Calculated properties

HSE06 hybrid DFT run on Cu2NiGeS4 (C2) finished: calculated direct gap Eg^dir = 1.44 eV [measured: Cu2NiGeS4 (I-4): band gap 1.8 eV (film)]
HSE06 hybrid DFT run on MnMg5Se6 (C2/m, No. 12) finished: calculated direct gap Eg^dir = 2.52 eV
HSE06 hybrid DFT run on NbSe2Br2 (P-1, No. 2) finished: calculated direct gap Eg^dir = 1.92 eV, calculated Eg^SOC = 1.85 eV
r2SCAN meta-GGA run on NaGdRe4O16·4H2O (P-4n2, No. 118) finished: calculated direct gap Eg^dir = 4.71 eV, calculated Eg^SOC = 4.63 eV
HSE06 hybrid DFT run on VFr2I5 (Fmm2, No. 42) finished: calculated direct gap Eg^dir = 2.00 eV, calculated Eg^SOC = 1.88 eV
HSE06 hybrid DFT run on C8H11N5 (P-1) finished: calculated direct gap Eg^dir = 4.36 eV, calculated Eg^SOC = 4.34 eV
HSE06 hybrid DFT run on SnAuAgBaSe4 (C2, No. 5) finished: calculated direct gap Eg^dir = 1.04 eV, calculated Eg^SOC = 0.95 eV, calculated minimum direct band gap with spin-orbit coupling = 1.03 eV
HSE06 hybrid DFT run on Na3NbO4 (C2/m) finished: calculated direct gap Eg^dir = 5.65 eV, calculated Eg^SOC = 5.62 eV
HSE06 hybrid DFT run on Ti2SrBaO6 (I4mm, No. 107) finished: calculated direct gap Eg^dir = 3.34 eV, calculated Eg^SOC = 3.34 eV [measured: Ba0.5Sr0.5TiO3 (alloy, Pm-3m): optical gap 3.96 eV (film); Ti2SrBaO6 (alloy, Pm-3m): smallest direct gap 3.96 eV (film, optical transmittance)]
HSE06 hybrid DFT run on TiK5Cl8 (Cmmm, No. 65) finished: calculated direct gap Eg^dir = 2.91 eV
r2SCAN+rVV10 run on SnCl2F2 (P-1, No. 2) finished: calculated direct gap Eg^dir = 3.10 eV, calculated Eg^SOC = 3.09 eV
HSE06 hybrid DFT run on Sn2O(C4O4)·H2O (C2/m, No. 12) finished: calculated direct gap Eg^dir = 3.23 eV, calculated Eg^SOC = 3.13 eV, calculated minimum direct band gap with spin-orbit coupling = 3.23 eV
HSE06 hybrid DFT run on CaZnAsO4F (C2/c, No. 15) finished: calculated direct gap Eg^dir = 5.52 eV, calculated Eg^SOC = 5.33 eV
HSE06 hybrid DFT run on CuTmEuS3 (Cmcm, No. 63) (remark: 4f levels left out) finished: calculated direct gap Eg^dir = 1.56 eV
r2SCAN meta-GGA run on IrCdF6 (R-3, No. 148) finished: calculated direct gap Eg^dir = 0.47 eV
HSE06 hybrid DFT run on BeHg4Se5 (I-4, No. 82) finished: calculated direct gap Eg^dir = 0.62 eV, calculated Eg^SOC = 0.50 eV, calculated minimum direct band gap with spin-orbit coupling = 0.50 eV
HSE06 hybrid DFT run on RbKCa2Sb2 (P4mm) finished: calculated direct gap Eg^dir = 2.32 eV, calculated Eg^SOC = 2.14 eV, calculated minimum direct band gap with spin-orbit coupling = 2.23 eV
HSE06 hybrid DFT run on ZrBa2Se2S2 (I4/mmm, No. 139) finished: calculated direct gap Eg^dir = 1.15 eV, calculated Eg^SOC = 1.06 eV
HSE06 hybrid DFT run on AgH4Te (C2/m, No. 12) finished: calculated direct gap Eg^dir = 1.23 eV, calculated Eg^SOC = 0.76 eV, calculated minimum direct band gap with spin-orbit coupling = 1.15 eV
HSE06 hybrid DFT run on C5H12Br3Cu2N (P-1, No. 2) finished: calculated direct gap Eg^dir = 3.73 eV, calculated Eg^SOC = 3.71 eV
HSE06 hybrid DFT run on CaMn(BO3)2 (R-3) finished: calculated direct gap Eg^dir = 3.85 eV
HSE06 hybrid DFT run on KRbCl6 (P2/m, No. 10) finished: calculated direct gap Eg^dir = 3.77 eV, calculated Eg^SOC = 3.70 eV
HSE06 hybrid DFT run on Fr4KLiGa2F12 (R-3m) finished: calculated direct gap Eg^dir = 8.18 eV, calculated Eg^SOC = 7.72 eV, calculated minimum direct band gap with spin-orbit coupling = 7.72 eV
HSE06 hybrid DFT run on SrAl2O4 (Ama2) finished: calculated direct gap Eg^dir = 5.56 eV, calculated Eg^SOC = 5.56 eV [measured: SrAl2O4 (P21): optical gap 6.5 eV (onset of fundamental absorption in VUV spectra), band gap 6.5 eV]